{"compound": "ZnSr2P2", "space_group": "Ibam, orthorhombic", "method": "PET-OMat-S (machine-learned potential)", "VRH shear modulus G [GPa]": 25.48, "VRH-averaged elastic modulus E [GPa]": 65.03}
{"compound": "NbTaHfN3", "space_group": "Cm, monoclinic", "method": "MACE-MPA-0 (machine-learned potential)", "VRH shear modulus G [GPa]": 165.4, "VRH-averaged elastic modulus E [GPa]": 423.4, "Poisson's ratio (Hill)": 0.280, "vL (polycrystal) [km/s]": 6.612, "vt (polycrystal) [km/s]": 3.655, "Debye temperature from elastic constants [K]": 544.4}
{"compound": "AlGaInSb3", "space_group": "P3m1, trigonal", "method": "PBEsol", "remark": "doubtful", "VRH shear modulus G [GPa]": 23.00, "VRH-averaged elastic modulus E [GPa]": 59.60, "second-order elastic constant C11 [GPa]": 80.15, "second-order elastic constant C12 [GPa]": 38.14, "second-order elastic constant C13 [GPa]": 26.43, "second-order elastic constant C33 [GPa]": 95.34}
{"compound": "GaB2As3", "space_group": "P3m1, trigonal", "method": "SevenNet-l3i5 (machine-learned potential)", "VRH shear modulus G [GPa]": 40.76, "VRH-averaged elastic modulus E [GPa]": 104.8, "second-order elastic constant C11 [GPa]": 126.2, "second-order elastic constant C12 [GPa]": 38.19, "second-order elastic constant C13 [GPa]": 59.83, "second-order elastic constant C33 [GPa]": 186.4}
{"compound": "TiO2", "space_group": "P4_2/mnm, tetragonal", "system": "at the lattice parameters of SnO2", "experiment": "unstrained TiO2 (P42/mnm): Young's modulus 285.1 GPa (Hill average of measured elastic constants), C13 146 GPa; unstrained TiO2 (rutile, P42/mnm): shear modulus 113.6 GPa (298 K), C11 273 GPa (single crystal, 293 K), C12 178 GPa (single crystal, 298 K, adiabatic)", "method": "PBE", "VRH shear modulus G [GPa]": 65.65, "VRH-averaged elastic modulus E [GPa]": 152.1, "second-order elastic constant C11 [GPa]": 116.5, "second-order elastic constant C12 [GPa]": 9.33, "second-order elastic constant C13 [GPa]": 76.52}
{"compound": "AlGaInN3", "space_group": "P3m1, trigonal", "method": "PET-OMat-S (machine-learned potential)", "VRH shear modulus G [GPa]": 85.98, "VRH-averaged elastic modulus E [GPa]": 217.2, "second-order elastic constant C11 [GPa]": 280.0, "second-order elastic constant C12 [GPa]": 87.38, "second-order elastic constant C13 [GPa]": 74.05, "second-order elastic constant C33 [GPa]": 346.5}
{"compound": "Co3Pd2", "space_group": "I4/mmm, tetragonal", "method": "SevenNet-0 (machine-learned potential)", "VRH shear modulus G [GPa]": 62.39, "VRH-averaged elastic modulus E [GPa]": 166.2, "second-order elastic constant C11 [GPa]": 256.4, "second-order elastic constant C12 [GPa]": 98.25, "second-order elastic constant C13 [GPa]": 149.8, "second-order elastic constant C33 [GPa]": 179.5}
{"compound": "B2 AlNi", "space_group": "Pm-3m", "experiment": "shear modulus 71.5 GPa (B2, 298 K), Young's modulus 184 GPa (single crystal, aggregate average of measured single-crystal constants), Poisson's ratio 0.31 (single crystal, aggregate average of measured single-crystal constants)", "method": "EAM (force field)", "VRH shear modulus G [GPa]": 24.29, "VRH-averaged elastic modulus E [GPa]": 67.38, "Poisson's ratio (Hill)": 0.387, "vL (polycrystal) [km/s]": 4.971, "vt (polycrystal) [km/s]": 2.133, "Debye temperature from elastic constants [K]": 302.7}
{"compound": "MgCd3Te4", "space_group": "P3m1", "method": "MACE-MPA-0 (machine-learned potential)", "VRH shear modulus G [GPa]": 11.82, "VRH-averaged elastic modulus E [GPa]": 31.69, "second-order elastic constant C11 [GPa]": 49.82, "second-order elastic constant C12 [GPa]": 28.10, "second-order elastic constant C13 [GPa]": 20.83, "second-order elastic constant C33 [GPa]": 59.70}
{"compound": "Al4RhCo3", "space_group": "Im-3m, cubic", "method": "PET-OMat-S (machine-learned potential)", "VRH shear modulus G [GPa]": 91.77, "VRH-averaged elastic modulus E [GPa]": 234.6, "second-order elastic constant C11 [GPa]": 250.0, "second-order elastic constant C12 [GPa]": 139.5, "second-order elastic constant C44 [GPa]": 128.9, "Poisson's ratio (Hill)": 0.278}
{"compound": "PtCo4Ge", "space_group": "P-6m2, hexagonal", "method": "MACE-MPA-0 (machine-learned potential)", "VRH shear modulus G [GPa]": 50.04, "VRH-averaged elastic modulus E [GPa]": 139.0, "second-order elastic constant C11 [GPa]": 317.3, "second-order elastic constant C12 [GPa]": 210.6, "second-order elastic constant C13 [GPa]": 115.7, "second-order elastic constant C33 [GPa]": 367.5}
{"compound": "zinc-blende GaAs", "space_group": "F-43m", "experiment": "shear modulus 47 GPa (polycrystal, 298 K), Young's modulus 119 GPa (single crystal), C11 118 GPa (cubic, single crystal, 298 K), C12 53.2 GPa, C44 59.5 GPa (zinc blende, single crystal, 300 K)", "method": "PBEsol", "VRH shear modulus G [GPa]": 43.24, "VRH-averaged elastic modulus E [GPa]": 107.5, "second-order elastic constant C11 [GPa]": 109.7, "second-order elastic constant C12 [GPa]": 49.53, "second-order elastic constant C44 [GPa]": 55.16}
{"compound": "Janus SnSSe", "space_group": "P3m1", "method": "PBE+D3(BJ)", "VRH shear modulus G [GPa]": 21.23, "VRH-averaged elastic modulus E [GPa]": 52.99, "second-order elastic constant C11 [GPa]": 113.2, "second-order elastic constant C12 [GPa]": 30.73, "second-order elastic constant C13 [GPa]": 15.52}
{"compound": "cubic BiLi3", "method": "vdW-DF-C09", "VRH shear modulus G [GPa]": 24.67, "VRH-averaged elastic modulus E [GPa]": 58.35, "second-order elastic constant C11 [GPa]": 43.19, "second-order elastic constant C12 [GPa]": 24.39, "second-order elastic constant C44 [GPa]": 45.98}
{"compound": "hexagonal Li3Sb", "space_group": "P63/mmc", "method": "LDA", "VRH shear modulus G [GPa]": 27.13, "VRH-averaged elastic modulus E [GPa]": 63.74, "second-order elastic constant C11 [GPa]": 83.98, "second-order elastic constant C12 [GPa]": 17.95, "second-order elastic constant C13 [GPa]": 2.06}
{"compound": "ZrCu2Cd", "space_group": "Fm-3m", "method": "MACE-MPA-0 (machine-learned potential)", "VRH shear modulus G [GPa]": 50.45, "VRH-averaged elastic modulus E [GPa]": 131.7, "second-order elastic constant C11 [GPa]": 150.3, "second-order elastic constant C12 [GPa]": 94.12, "second-order elastic constant C44 [GPa]": 74.66, "Poisson's ratio (Hill)": 0.305}
{"compound": "ferroelectric TaLiO3", "space_group": "R3c, rhombohedral", "experiment": "shear modulus 92.02 GPa (trigonal, 298 K, Hill average of single-crystal elastic constants), Young's modulus 200 GPa (approximate value), C11 233 GPa (trigonal, single crystal), C12 47 GPa (single crystal, 298 K, constant field), C13 80 GPa (trigonal, single crystal, 293 K, ultrasonic), C33 271 GPa (single crystal, 298 K, constant field)", "method": "PET-MAD-S 1.6 (machine-learned potential)", "VRH shear modulus G [GPa]": 89.02, "VRH-averaged elastic modulus E [GPa]": 216.4, "second-order elastic constant C11 [GPa]": 231.4, "second-order elastic constant C12 [GPa]": 49.11, "second-order elastic constant C13 [GPa]": 80.67, "second-order elastic constant C33 [GPa]": 267.3}
{"compound": "Li4GeSiSe6", "space_group": "Cm, monoclinic", "method": "PET-OMat-S (machine-learned potential)", "VRH shear modulus G [GPa]": 13.76, "VRH-averaged elastic modulus E [GPa]": 35.58, "Poisson's ratio (Hill)": 0.293, "vL (polycrystal) [km/s]": 3.683, "vt (polycrystal) [km/s]": 1.992, "Debye temperature from elastic constants [K]": 229.4}
{"compound": "RuCo2Si6", "space_group": "P-3m1, trigonal", "method": "PET-OMat-S (machine-learned potential)", "VRH shear modulus G [GPa]": 52.87, "VRH-averaged elastic modulus E [GPa]": 142.2, "second-order elastic constant C11 [GPa]": 211.7, "second-order elastic constant C12 [GPa]": 103.5, "second-order elastic constant C13 [GPa]": 131.4, "second-order elastic constant C33 [GPa]": 228.3}
{"compound": "K2CdZnBi2", "space_group": "P-6m2", "method": "r²SCAN", "remark": "doubtful", "VRH shear modulus G [GPa]": 13.55, "VRH-averaged elastic modulus E [GPa]": 33.51, "second-order elastic constant C11 [GPa]": 63.56, "second-order elastic constant C12 [GPa]": 27.35, "second-order elastic constant C13 [GPa]": 6.17, "second-order elastic constant C33 [GPa]": 21.15}
{"compound": "rock-salt RbF", "space_group": "Fm-3m, cubic", "experiment": "shear modulus 13 GPa (rocksalt), Young's modulus 33.35 GPa (NaCl structure, polycrystal, 298 K, Voigt-Reuss-Hill average of single-crystal constants, from single-crystal elastic constants), C11 55.3 GPa (295 K), C12 14 GPa (NaCl type, single crystal, 298 K), C44 9.5 GPa (rock-salt)", "method": "LDA", "VRH shear modulus G [GPa]": 16.59, "VRH-averaged elastic modulus E [GPa]": 43.50, "second-order elastic constant C11 [GPa]": 82.69, "second-order elastic constant C12 [GPa]": 16.23, "second-order elastic constant C44 [GPa]": 10.00}
{"compound": "HfZr3Si4", "space_group": "Pm", "method": "MACE-MPA-0 (machine-learned potential)", "VRH shear modulus G [GPa]": 103.1, "VRH-averaged elastic modulus E [GPa]": 251.5, "Poisson's ratio (Hill)": 0.219, "vL (polycrystal) [km/s]": 6.534, "vt (polycrystal) [km/s]": 3.919, "Debye temperature from elastic constants [K]": 497.7}
{"compound": "double perovskite YNaCs2F6", "method": "vdW-DF-cx", "VRH shear modulus G [GPa]": 19.39, "VRH-averaged elastic modulus E [GPa]": 48.34, "second-order elastic constant C11 [GPa]": 60.73, "second-order elastic constant C12 [GPa]": 17.36, "second-order elastic constant C44 [GPa]": 17.99}
{"compound": "tetragonal HfO2", "experiment": "HfO2 (P21/c): shear modulus 109.2 GPa (powder, sonic resonance at room temperature), Young's modulus 283.6 GPa (powder, sonic resonance at room temperature); HfO2 (phase not stated): Poisson's ratio 0.25 (bulk value)", "method": "PBE", "VRH shear modulus G [GPa]": 48.22, "VRH-averaged elastic modulus E [GPa]": 132.8, "total energy with respect to the P21/c structure [meV atom⁻¹]": 55.44, "Poisson's ratio (Hill)": 0.377}
{"compound": "VNbCSi", "space_group": "R3m", "method": "MACE-MPA-0 (machine-learned potential)", "VRH shear modulus G [GPa]": 65.68, "VRH-averaged elastic modulus E [GPa]": 175.2, "second-order elastic constant C11 [GPa]": 262.9, "second-order elastic constant C12 [GPa]": 119.1, "second-order elastic constant C13 [GPa]": 135.6, "second-order elastic constant C33 [GPa]": 275.4}
{"compound": "wurtzite InSb", "system": "input geometry: Cmc2_1, No. 36", "experiment": "InSb (F-43m): shear modulus 22.1 GPa (isotropic average of measured elastic constants); InSb (zincblende, F-43m): Young's modulus 61.9 GPa (isotropic polycrystal average)", "method": "PBE", "VRH shear modulus G [GPa]": 18.69, "VRH-averaged elastic modulus E [GPa]": 47.93, "second-order elastic constant C11 [GPa]": 63.85, "second-order elastic constant C12 [GPa]": 26.61, "second-order elastic constant C13 [GPa]": 18.51, "second-order elastic constant C33 [GPa]": 75.01}
{"compound": "Ru2Hf3", "space_group": "P6_3/m, hexagonal", "method": "PBE", "VRH shear modulus G [GPa]": 32.42, "VRH-averaged elastic modulus E [GPa]": 90.56, "second-order elastic constant C11 [GPa]": 184.4, "second-order elastic constant C12 [GPa]": 136.1, "second-order elastic constant C13 [GPa]": 111.4, "second-order elastic constant C33 [GPa]": 228.2}
{"compound": "AlSc2N3", "space_group": "P-3m1, trigonal", "method": "r²SCAN", "VRH shear modulus G [GPa]": 158.9, "VRH-averaged elastic modulus E [GPa]": 386.8, "second-order elastic constant C11 [GPa]": 457.4, "second-order elastic constant C12 [GPa]": 129.3, "second-order elastic constant C13 [GPa]": 93.23}
{"compound": "W2SiN", "space_group": "P4/mmm", "method": "PET-OMat-S (machine-learned potential)", "VRH shear modulus G [GPa]": 53.63, "VRH-averaged elastic modulus E [GPa]": 149.4, "second-order elastic constant C11 [GPa]": 312.9, "second-order elastic constant C12 [GPa]": 305.2, "second-order elastic constant C13 [GPa]": 95.46, "second-order elastic constant C33 [GPa]": 474.1}
{"compound": "NbTaK2S6", "space_group": "P4/mmm, tetragonal", "method": "SevenNet-0 (machine-learned potential)", "VRH shear modulus G [GPa]": 33.81, "VRH-averaged elastic modulus E [GPa]": 86.89, "total energy with respect to the Pmm2 structure [meV atom⁻¹]": 94.39}
{"compound": "YGa2Al3N6", "space_group": "P3m1", "method": "PET-OMat-S (machine-learned potential)", "remark": "doubtful: the cell is unstable against strain in DFT", "VRH shear modulus G [GPa]": 38.91, "VRH-averaged elastic modulus E [GPa]": 107.8, "second-order elastic constant C11 [GPa]": 289.5, "second-order elastic constant C12 [GPa]": 93.25, "second-order elastic constant C13 [GPa]": 82.14, "second-order elastic constant C33 [GPa]": 321.6}
{"compound": "FePtNi2", "space_group": "Pmmm", "method": "EAM (force field)", "VRH shear modulus G [GPa]": 56.71, "VRH-averaged elastic modulus E [GPa]": 154.6, "Poisson's ratio (Hill)": 0.363, "vL (polycrystal) [km/s]": 4.457, "vt (polycrystal) [km/s]": 2.068, "Debye temperature from elastic constants [K]": 307.0}